First-principles data

With vdW-DF-C09, we obtain for L10 PtPd (-1% (001) biaxial strain) (remark: without LO-TO splitting) a highest phonon wavenumber at q = 0 (without LO–TO splitting) of 213 cm⁻¹.
With PET-OMat-S (machine-learned potential), we obtain for TiPtAl2 [Pmn21] (remark: without LO-TO splitting) a highest phonon wavenumber at q = 0 (without LO–TO splitting) of 369 cm⁻¹.
Calculations on MoRe [#35] with PET-OMAD-S (machine-learned potential) (remark: without LO-TO splitting) yield a highest phonon wavenumber at q = 0 (without LO–TO splitting) of 237 cm⁻¹.
Calculations on YAlO3 [R-3c] with DFT-PBE (remark: without LO-TO splitting) yield a highest phonon wavenumber at q = 0 (without LO–TO splitting) of 737 cm⁻¹.
With PET-MAD-S 1.6 (machine-learned potential), we obtain for MoSiC2 [#186] (remark: without LO-TO splitting) a highest phonon wavenumber at q = 0 (without LO–TO splitting) of 767 cm⁻¹.
With DFT-PBEsol, we obtain for LiSbSe2 [#166] (remark: without LO-TO splitting) a highest phonon wavenumber at q = 0 (without LO–TO splitting) of 246 cm⁻¹.
With DFT-PBE, we obtain for ordered Al0.5Ga1.5O3 [#146] (-1.5% (0001) biaxial strain) (remark: without LO-TO splitting) a highest phonon wavenumber at q = 0 (without LO–TO splitting) of 684 cm⁻¹.
Calculations on BN [#42] (under uniaxial strain of -1% in the [010] direction) with vdW-DF-cx (remark: without LO-TO splitting) yield a highest phonon wavenumber at q = 0 (without LO–TO splitting) of 1388 cm⁻¹. When unstrained BN (hexagonal, AA' stacking, P63/mmc) is measured, the highest zone-centre phonon is 1367 cm⁻¹ (infrared spectroscopy).
Calculations on wurtzite AlP with PBE+D3 (remark: without LO-TO splitting) yield a highest phonon wavenumber at q = 0 (without LO–TO splitting) of 435 cm⁻¹.
With PET-OMat-S (machine-learned potential), we obtain for V3Cr3Ga2 [#25] (remark: without LO-TO splitting) a highest phonon wavenumber at q = 0 (without LO–TO splitting) of 289 cm⁻¹.
With rVV10, we obtain for AlB5Sb6 [#189] (remark: without LO-TO splitting) a highest phonon wavenumber at q = 0 (without LO–TO splitting) of 731 cm⁻¹.
With MEAM (force field), we obtain for PdNi [#221] (remark: without LO-TO splitting) a highest phonon wavenumber at q = 0 (without LO–TO splitting) of 274 cm⁻¹.